## Ba2ZnO2Cl2 [I4/mmm]
HSE results
calculated least direct gap: 4.55 eV

## AgAlS2 [P3m1]
HSE results
calculated least direct gap: 2.97 eV
lab value: AgAlS2 (I-42d): band gap 3.13 eV (single crystal, room-temperature gap)

## Y2LaO3Br3 [C2/m, no. 12]
r²SCAN results
calculated least direct gap: 4.93 eV

## rocksalt magnesium sulfide
HSE results
calculated least direct gap: 4.82 eV

## Al2TeSe2 [I41md, no. 109]
HSE results
calculated least direct gap: 3.39 eV

## calcium tungstate (CaWO4) [I41/a, no. 88]
HSE results
calculated least direct gap: 5.71 eV

## ZnMgO2 [P3121, no. 152]
r²SCAN+rVV10 results
calculated least direct gap: 3.10 eV
lab value: ZnMgO2 (alloy, P63mc): band gap 4.5 eV (film)

## Pb6I3Br11 [C2/m]
HSE results
calculated least direct gap: 2.46 eV